Computed values

crystal, space group, case, observed, functional, V/N [A^3/atom]
V3Si0.5Ga0.5, "Pm-3n, cubic", chemically disordered alloy, -, r2SCAN, 13.2
V0.5Nb0.5B, "Cmcm, orthorhombic", chemically disordered alloy, -, r2SCAN, 10.3
Na8GeAs4, "Fd-3m, cubic", -, -, r2SCAN, 24.9
Sb2Te3, C2/m, -, Sb2Te3 (R-3m): volume = 31.24 Å³/atom (diffraction), r²SCAN+rVV10, 33.2
SiO2, "C2221, orthorhombic", -, volume = 15.08 Å³/atom (diffraction), r2SCAN, 14.9
BaCa3Pt, "I4mm, tetragonal", -, -, r²SCAN+rVV10, 38.9
CaZr0.5Rh0.5O3, Pnma, random alloy, -, r2SCAN, 12.1
Ni0.254Ir0.746, "Fm-3m, cubic", chemically disordered alloy, -, r2SCAN, 13.4